VMoS4 in No. 2 by vdW-DF => atomic volume 19.5 Å³/atom
ordered GaTe0.5Se0.5 in No. 160 by PBEsol+D3 => atomic volume 26.4 Å³/atom
Ni2Cu3 in No. 12 by EAM (force field) => atomic volume 11.6 Å³/atom
Al3P2As in Imm2 by GGA-PBE => atomic volume 21.8 Å³/atom
gamma-CuBr in No. 216 by LDA => atomic volume 21.3 Å³/atom; vs measured: volume = 23.09 Å³/atom (diffraction)
ordered Ga0.2Al0.8P0.2As0.8 in No. 160 by PET-OMAD-S (machine-learned potential) => atomic volume 22.3 Å³/atom
ordered NiGe0.625Si0.375 in No. 6 by GGA-PBE => atomic volume 13.2 Å³/atom
ordered Sn0.5Ge0.5 in No. 166 by GGA-PBE => atomic volume 30.2 Å³/atom
InGa5Te6 in No. 8 by r2SCAN+D3(BJ) => atomic volume 31.3 Å³/atom
Cs2PdHgI5Cl in No. 42 by SevenNet-0 (machine-learned potential) => atomic volume 43.3 Å³/atom
ordered InP0.5As0.5 in No. 8 by GGA-PBE => atomic volume 27.8 Å³/atom
ordered Mg0.5Zn0.5O in No. 8 by LDA => atomic volume 11.5 Å³/atom